{"compound": "CoLi6O4", "space_group": "P4_2/nmc, no. 137", "method": "PBEsol+SOC", "maximum local spin moment [μ_B]": 2.416, "largest single-atom μ_orb (magnitude) [μ_B]": 0.190}
{"compound": "RuInO4", "space_group": "P2/c", "system": "(001) surface, 10.4 Å film", "method": "HSEsol", "remark": "not the ground state", "maximum local spin moment [μ_B]": 1.686}
{"compound": "NdSBr", "space_group": "P2_1/c, no. 14", "method": "HSE12s", "maximum local spin moment [μ_B]": 2.984}
{"compound": "NiPtFe3Mn3", "space_group": "P4mm, no. 99", "method": "r²SCAN", "remark": "doubtful: the cell may not be fully relaxed", "maximum local spin moment [μ_B]": 3.768}
{"compound": "RuK2Br6", "space_group": "Fm-3m, no. 225", "system": "point defect Se_Br, 1 out of 24", "method": "r²SCAN", "maximum local spin moment [μ_B]": 1.469}
{"compound": "MoUB4", "space_group": "Cmmm, no. 65", "method": "PBEsol+SOC", "remark": "doubtful", "maximum local spin moment [μ_B]": 0.184}
{"compound": "CoHgC4N4S4", "space_group": "I-4, no. 82", "method": "r²SCAN+rVV10", "remark": "doubtful: it relaxed to a cell whose proportions differ from the given one's by over 8%", "maximum local spin moment [μ_B]": 2.488}
{"compound": "BiMoF6", "space_group": "R-3, no. 148", "system": "(10-10) face, 4.9 Å slab", "method": "PBEsol", "maximum local spin moment [μ_B]": 1.856}
{"compound": "M-type TaGdO4", "system": "(010) face, 5.5 Å slab", "method": "r²SCAN", "maximum local spin moment [μ_B]": 6.906}
{"compound": "CrLaS3", "space_group": "Pnma, no. 62", "method": "WC", "maximum local spin moment [μ_B]": 2.878}
{"compound": "Mn2PbCl6", "space_group": "P-31m, no. 162", "system": "(10-11) face, 12.4 Å slab", "method": "LDA", "maximum local spin moment [μ_B]": 4.772}
{"compound": "CsMnBr3", "space_group": "P63/mmc", "method": "LDA+U+SOC", "remark": "not the ground state", "maximum local spin moment [μ_B]": 4.568, "largest single-atom μ_orb (magnitude) [μ_B]": 0.008, "experimental value": "ordered moment = 3.3 μB (for Mn, neutron diffraction)"}